DFT results

Crystal, Space group, System, Theory, Remark, Result, experiment
Ag3TaSe4, P-43m, -, PBEsol, -, average volume per atom 28 A^3/atom, -
RbHCl2, I4/mcm, -, r2SCAN-L, -, average volume per atom 25 A^3/atom, -
Na2YBiO4, P2/m, at 7.5 GPa, r2SCAN, -, average volume per atom 13 A^3/atom, -
KAgF2, P63/mmc, -3% biaxial strain in the (11-20) plane, PBEsol, -, computed lowest direct band-gap energy E_dir 1.913 eV, -
Lu5ScBi3Te3, Cm, -, r2SCAN, -, mean Sc–neighbor distance (6 nearest neighbors) 3.012 Å; mean Lu–neighbor distance (6 nearest neighbors) 3.053 Å, -
Li2SnGeTe4, Fmm2, -, PET-OMat-S (machine-learned potential), -, average volume per atom 32 A^3/atom, -
RbHS, Cmcm, "+2% biaxial strain in the (001) plane, other dimensions held", r2SCAN, -, E_strained − E_unstrained 1.846 meV/atom; mean in-plane stress σ∥ (positive = tensile) 0.545 GPa, -
Fe2Co, Cmmm, -, r2SCAN, -, computed energy gap 0.0 eV, -
Ba2NiAuAs2, P-6m2, -, PBEsol, doubtful: two programs disagree under PBEsol, (ρλ)_c 424.3 10⁻¹⁶ Ω m², -
NaAgGa2Te4, I-4, -, AM05, -, VRH shear modulus G 10.07 GPa; isotropic Young's modulus in the Voigt–Reuss–Hill (VRH) scheme 27.44 GPa; highest Γ-point phonon frequency of the simulation cell 202.8 cm^-1; isotropic Poisson ratio (VRH) 0.362; polycrystalline longitudinal elastic wave velocity vl 3.063 km/s; shear sound speed (polycrystalline) 1.426 km/s, -
BaPd2Sn, R-3m, -, MACE-MPA-0 (machine-learned potential), -, VRH shear modulus G 21.65 GPa; isotropic Young's modulus in the Voigt–Reuss–Hill (VRH) scheme 55.74 GPa; elastic stiffness constant C11 105.5 GPa; elastic stiffness constant C12 44.81 GPa; elastic stiffness constant C13 15.06 GPa; elastic stiffness constant C33 59.63 GPa, -
perovskite KMgF3, -, +3.38% shear strain between [001] and [110], PET-MAD-S 1.6 (machine-learned potential), -, E_strained − E_unstrained 2.283 meV/atom; shear stress 1.719 GPa, -
KCuO, I4/mmm, +1.5% biaxial strain in the (001) plane, r2SCAN+D3(BJ), -, average volume per atom 19 A^3/atom, unstrained KCuO (I4/mmm): volume 19.82 Å³/atom (diffraction)
Na2YKI5Br, P1, -, PBEsol, -, VRH shear modulus G 4.55 GPa; isotropic Young's modulus in the Voigt–Reuss–Hill (VRH) scheme 11.78 GPa; isotropic Poisson ratio (VRH) 0.293; polycrystalline longitudinal elastic wave velocity vl 2.053 km/s; shear sound speed (polycrystalline) 1.111 km/s, -
antifluorite Li2Te, Fm-3m, "-1.5% biaxial strain in the (001) plane, other dimensions held", SevenNet-0 (machine-learned potential), without LO-TO splitting, highest-frequency Γ mode without LO–TO splitting 248 cm^-1, -
CaSc2SnO6, R3, -, MGGAC, -, me* 0.57 m0, -